AuBa₃ (space group Immm) / DFT (PBEsol) / logarithmically averaged phonon energy ħω_log 5.1 meV / λ⟨ω²⟩ 11 meV²
Li2Al5Sn (space group P4/mmm) / r2SCAN meta-GGA / net spin moment 0.00 μB per atom
InCdLiO₃ (space group C2/m) / r2SCAN meta-GGA / net spin moment 0.00 μB per atom
Ga₂MgSb₂Te (space group P6₃/mmc) / HSE06 with spin-orbit coupling / HSE06+SOC band gap 0.00 eV / E_inv (HSE06, negative for inverted bands) -0.43 eV / HSE06 topologically non-trivial gap 0.00 eV
CsYSe₂O₆ (space group Pa-3) / r2SCAN meta-GGA / formation energy from the elements -1.93 eV/atom
VTaC₂ (space group R-3m) / r2SCAN meta-GGA / net spin moment 0.00 μB per atom
CuLaSi₃ (space group I4mm) / r2SCAN meta-GGA / formation energy from the elements -0.42 eV/atom
PdKH₄ (space group P4/mmm) / r2SCAN meta-GGA / formation energy from the elements -0.20 eV/atom
RhMg₂Sb (space group F-43m) / r2SCAN meta-GGA / average volume per atom 17.9 Å³ per atom
IrYB₂ (space group Pnma) / r2SCAN meta-GGA / crystal density 10.03 g/cm^3 / E_compound − E_competing phases -31 meV per atom / cohesive energy (E_coh) 6.71 eV/atom / DOS at EF 0.12 per eV per atom
caesium lead fluoride (space group Cm) / DFT (PBEsol) / average volume per atom 22.1 Å³ per atom; vs experiment: CsPbF3 (Pm-3m): volume 22.12 Å³/atom (diffraction)
ZrHf₂Sb (space group I-4) / r2SCAN meta-GGA / formation energy from the elements -0.47 eV/atom
Hg₃Y (space group P6₃/mmc) / r²SCAN, from the optical spectrum / ħω_p (Drude) 5.18 eV
silver metaniobate (space group R3c) / HSE06 hybrid DFT / calculated lowest direct bandgap 3.48 eV; vs experiment: AgNbO3 (Pbcm): optical gap 2.8 eV (roughly, at an unstated temperature, by optical absorption, on a polycrystal)
ordered Mg₀.₂₅Cd₀.₇₅Ag (space group R-3m), wavelength: 633, thickness: 10 / DFT (PBEsol) / volume-normalized absorption cross-section of a small spherical particle in water, averaged over λ = 400–700 nm 12.7 μm² per μm³ / volume-normalized absorption cross-section of a small spherical particle in water, averaged over λ = 700–1350 nm 2.6 μm² per μm³ / mean interband contribution to Im ε between 800 and 2500 nm 24.5
KGa5Sn8O16 (space group I-4) / r2SCAN meta-GGA / calculated Kane energy EP of the lowest direct interband transition 1.09 eV